DFT results

When Ti$_{5}$MoAl$_{2}$C$_{4}$ [P$\bar{3}$m1] is calculated with optPBE-vdW, the formation energy is -0.74 eV/atom.

When Ta$_{3}$Cr [P4/mmm] is calculated with PBEsol+SOC, the density of states within about 0.2 eV of the Fermi level is 1.328 states/eV per atom.

We ran SCAN+rVV10 on CuZn$_{3}$Te$_{4}$ [P$\bar{4}$3m] and found that its density of states within about 0.4 eV of the Fermi level is 0.414 states/eV per atom.

We ran PBEsol on InSiCN [P3m1] and found that its lowest optical phonon at the zone centre (negative if imaginary) is 156.3 cm⁻¹, its mean electronic relative permittivity is 7.335, its mean lattice thermal conductivity at 300 K is 117.8 W/(m K), its lattice thermal conductivity across the c axis at 300 K is 132.0 W/(m K), its mean lattice thermal conductivity at 300 K with a single isotope of each element is 121.8 W/(m K) and its long-wavelength refractive index (mean over directions) is 2.708.

When ScTiP$_{2}$ [R$\bar{3}$m] is calculated with PBEsol (remark: without LO-TO splitting), the highest zone-center phonon is 379 cm-1.

When NbCdI$_{4}$ [C2/m] (on the lattice of VCdI4) is calculated with r2SCAN+D3(BJ) (remark: doubtful: the cells may be in different spin or electronic states, so their differences needn't come from the stated change), the lowest optical phonon at the zone centre (negative if imaginary) is 45.63 cm⁻¹.

When AgCuPbSiTe$_{4}$ [I$\bar{4}$] is calculated with r2SCAN+rVV10, the volume is 30.9 Å³/atom.

We ran SevenNet-0 (machine-learned potential) on Mo$_{2}$PtAg [Pmm2] and found that its bulk modulus is 229 GPa.

We ran PET-OMAD-S (machine-learned potential) on Ga$_{5}$Al$_{3}$As$_{8}$ [Amm2] and found that its volume is 22.8 Å³/atom.

We ran HSE06 on AsAlNP [P222$_{1}$] and found that its theoretical band gap is 0.00 eV.

When L12 TiRh$_{3}$ (+3% uniaxial strain along [001]) is calculated with r²SCAN, the volume is 14.1 Å³/atom. In experiments on unstrained TiRh3 (Pm-3m), the volume is 13.96 Å³/atom (diffraction).

When Mg2CoZn2Cd [C2/m] is calculated with r²SCAN, the theoretical band gap is 0.00 eV.